- Fe2GeO4 [Fd-3m]: r2SCAN0 Fe spin moment 3.53 μ_B [experimental value: ordered moment = 3 μB (for Fe, give or take 0.1, in a non-coplanar order with six propagation vectors, by neutron diffraction, on a single crystal)]
- Fe4O5 [Cmcm]: DFT (PBE) Fe spin moment 3.41 μ_B, O spin moment 0.15 μ_B
- ferberite (FeWO4) [P2/c], on the r2SCAN+U structure: r2SCAN with its own U and V Fe spin moment 3.50 μ_B [experimental value: ordered moment = 4.75 μB (for Fe, at 30 K, by neutron diffraction, on a powder)]
- orthorhombic FeLuO3 [Pnma]: AM05 Fe spin moment 3.44 μ_B [experimental value: FeLuO3 (P63cm): ordered moment = 2.84 μB (for Fe, 6 K, neutron diffraction)]